trigonal In5GaP3As3 (P31m, trigonal)
functional: PET-OMat-S (machine-learned potential)
volume: 27.0 Å³/atom

AlSb (F-43m)
functional: DFT (PBEsol)
remark: doubtful
static dielectric constant: 13.3
expt.: static permittivity 11 (zincblende)

trigonal KInBr2 (P-3m1, trigonal), neutral interstitial Br, simulation box of 36 atoms
functional: RPBE
net spin moment of the cell: 0.983 μB
largest spin moment on one atom: 0.091 μB

Hf2TaC3 (P-3m1), (10-10) surface, 8.3 Å film
functional: DFT (PBEsol)
density of states within about 0.2 eV of the Fermi level: 0.332 states/eV per atom

(110) CaF2-type NiSi2 surface, 11.5 Å thick film
functional: RPBE
work function: 4.50 eV
expt.: NiSi2 (Fm-3m): work function 5.03 eV

rutile GeO2 (P42/mnm), (001) surface, 5.8 Å film
functional: SevenNet-l3i5 (machine-learned potential)
surface energy: 0.92 J/m2

CoPd, (11-20)-oriented slab, approximately 8 Å thick, with Fe on the outermost Pd sites
functional: DFT (PBEsol)
theoretical band gap: 0.00 eV

Cs2SnI6 (Fm-3m)
functional: r2SCAN meta-GGA
lattice constant a: 11.84 Å
expt.: a = 11.642 Å (cubic K2PtCl6 type, 300 K, powder XRD)

orthorhombic In6Ga2Te7S (Amm2, orthorhombic)
functional: DFT (PBE)
volume: 31.4 Å³/atom

trigonal Cd6Te5Se (P31m, trigonal)
functional: DFT (PBE)
bulk modulus: 37 GPa

SrF2, (111) film, about 10 Å thick, with H for the outermost F
functional: r2SCAN meta-GGA
theoretical smallest direct gap: 5.209 eV

ZnPb (Pm-3m)
functional: r2SCAN meta-GGA
remark: doubtful: it includes the strain energy of another functional's geometry
formation energy: 0.24 eV/atom

3R-CuInO2
functional: r2SCAN meta-GGA
theoretical widest gap near the Fermi level: 0.684 eV
theoretical gap between filled and empty levels: 0.684 eV

rocksalt CeTe
functional: SevenNet-0 (machine-learned potential)
volume: 32.4 Å³/atom
expt.: volume 31.95 Å³/atom (diffraction)

(100) orthorhombic Mg6SiSnGe surface (Imm2, orthorhombic), 9.2 Å thick film
functional: DFT (PBE)
mean distance to the nearest neighbour: 2.742 Å
distance between the film's outermost nuclei: 7.592 Å
shortest distance between two atoms: 2.667 Å

(001) orthorhombic CsAgCl2 surface, 5.8 Å thick film
functional: PBE+D4
theoretical smallest direct gap: 2.849 eV

(11-20) rhombohedral Pb2STe surface (R-3m, rhombohedral), 8.9 Å thick film
functional: DFT (PBE)
ionization energy: 4.76 eV

WMoSe4 (C2/m), sheet, 1 layer
functional: PBE+D3(BJ)
cleavage energy: 0.57 J/m2

ZnCdTe2 (Fdd2)
functional: DFT (PBE)
theoretical band gap: 0.99 eV

orthorhombic ThAl2Pt (Cmcm, orthorhombic)
functional: DFT (PBEsol)
volume: 19.8 Å³/atom

(100) orthorhombic NbMo surface (Cmmm, orthorhombic), 9.6 Å thick film
functional: AM05
work function: 3.20 eV

W2MoReSe4S4, freestanding sheet
functional: DFT (PBEsol)
mean distance to the nearest neighbour: 2.426 Å
height between the outermost atoms: 3.466 Å
lattice constant a: 3.223 Å
lattice constant b: 11.01 Å
mean distance from S to its 3 nearest neighbours: 2.386 Å
mean distance from Se to its 3 nearest neighbours: 2.526 Å

orthorhombic Mg10InAs (Amm2, orthorhombic), neutral As antisite on the Mg site (site 1 of 7), simulation box of 36 atoms
functional: DFT (PBEsol)
mean outward shift of the defect site's first shell of neighbours: -0.058 Å
largest shift of a host atom: 1.310 Å

GaAl2As3, (100)-oriented slab, ~10 Å thick ({110} of the parent cubic lattice), outermost As replaced by Sb
functional: DFT (PBE)
mean distance to the nearest neighbour: 2.491 Å
height between the outermost atoms: 9.138 Å
distance from a replaced site to the nearest atom of the rest of the film: 2.599 Å

monoclinic Ge7Si (C2/m, monoclinic), neutral Si antisite on the Ge site (site 5 of 5), 32-atom supercell, Ge-rich conditions
functional: PET-MAD-S 1.6 (machine-learned potential)
formation energy: -0.01 eV

(100) monoclinic Pd2Ni3 surface (C2/m, monoclinic), 3.7 Å thick film
functional: DFT (PBE)
remark: doubtful
density of states within about 0.2 eV of the Fermi level: 1.679 states/eV per atom

orthorhombic HfTaNb4N6 (Amm2, orthorhombic)
functional: DFT (PBE)
density of states within about 0.4 eV of the Fermi level: 0.276 states/eV per atom

monoclinic SnGeSi10 (Cm, monoclinic)
functional: DFT (PBEsol)
theoretical gap between filled and empty levels: 0.063 eV

YSc2AlN4 (Cm), (010) surface, 7.9 Å film
functional: revPBE
ionization energy: 2.78 eV

orthorhombic Ti2ZrRuO8 (Immm, orthorhombic)
functional: SevenNet-0 (machine-learned potential)
bulk modulus: 202 GPa

Al3InAsSb3 (R3m), (11-20) surface, 13.0 Å film
functional: HSEsol
theoretical smallest direct gap: 0.777 eV

rocksalt YAs (Fm-3m, cubic), neutral vacant As site, simulation box of 32 atoms
functional: WC
density of states within about 0.4 eV of the Fermi level: 0.232 states/eV per atom